First-principles data

formula, symmetry, expt., theory, d ln M/d ln V, bulk modulus B [GPa]
Co5Sc4Zr, P4/mmm, -, r2SCAN, 1.90, 107
AuLa4, I4/m, -, r2SCAN, 3.50, 27.4
AlNi12Si3, P4/mmm, -, r2SCAN, 1.39, 230
Si2TiY2, P4/mbm, -, r2SCAN, 0.65, 91.7
Hf2ZrCo2Pd2As4, Pm, -, r2SCAN, 2.77, 141
B4Gd, P4/mbm, "bulk modulus 177.2 GPa (powder, 295 K, diamond-cell XRD to 10 GPa)", r2SCAN, 0.03, 181
Ba6InMg2, Fmmm, -, r2SCAN, 0.65, 12.8
CrFe6Mn, R-3m, -, r2SCAN, 0.99, 127
FePPt5, P4/mmm, -, r2SCAN, 0.22, 240
Ca2Co2As2N, C2/m, -, r2SCAN, 1.76, 69.9
Ba6RhAg, R-3, -, r2SCAN, -0.21, 12.1
CuFeSc4, P4/mmm, -, r2SCAN, 1.35, 68.8